Sn2PbZrO6 (Fm-3m) by MACE-MPA-0 (machine-learned potential) -> volume 15.0 Å³/atom
MgZnSiO4 (C2/m), -2% uniaxial strain along [010] by CHGNet 0.3.0 (machine-learned potential) -> volume 10.9 Å³/atom
TaSiC2 (P3m1) by MACE-MPA-0 (machine-learned potential) -> volume 12.3 Å³/atom
P2O3 (P-3m1) by PBE+D3(BJ)-ATM -> volume 16.6 Å³/atom [observed: P2O3 (P21/m): volume 16.60 Å³/atom (diffraction)]
ReTe2 (Pa-3), +0.8% biaxial strain in the (110) plane by GGA-PBE -> volume 23.8 Å³/atom
MnSiN2 (Pna21), +0.5% biaxial strain in the (010) plane by r²SCAN -> volume 10.8 Å³/atom [observed: unstrained MnSiN2 (Pna21): volume 10.89 Å³/atom (diffraction)]
Mg2CdZnO4 (P4/mmm), P4mm order with 57% unlike pairs by GGA-PBE -> volume 11.0 Å³/atom
TiCuAl2 (Imm2), +3% uniaxial strain along [010] by SevenNet-0 (machine-learned potential) -> volume 15.0 Å³/atom
C15 LaNi2, -4.5% biaxial strain in the (001) plane by GGA-PBE -> volume 16.1 Å³/atom [observed: unstrained LaNi2 (Fd-3m): volume 16.56 Å³/atom (diffraction)]
CdAg4Sb2 (R-3m) by PET-MAD-S 1.6 (machine-learned potential) -> volume 21.8 Å³/atom
3C-SiC (F-43m), +1% uniaxial strain along [001] by GFN1-xTB (tight binding) -> volume 11.3 Å³/atom [observed: unstrained SiC (F-43m): volume 10.35 Å³/atom (diffraction)]
Li2CrF6 (P42/mnm), +0.5% uniaxial strain along [001] by GGA-PBEsol -> volume 10.3 Å³/atom [observed: unstrained Li2CrF6 (P21/c): volume 10.38 Å³/atom (diffraction)]
Chevrel-phase LiMo6Se8 (R-3), +3% uniaxial strain along [1-100] by GGA-PBEsol -> volume 19.9 Å³/atom
Mg2Zn3O5 (Cm), +2.4% biaxial strain in the (001) plane by r²SCAN -> volume 12.0 Å³/atom
ZnTe (P63mc) by PBE+D3 -> volume 28.9 Å³/atom [observed: ZnTe (F-43m): volume 28.08 Å³/atom (diffraction)]
SnSSe (Cm) by MACE-MPA-0 (machine-learned potential) -> volume 25.9 Å³/atom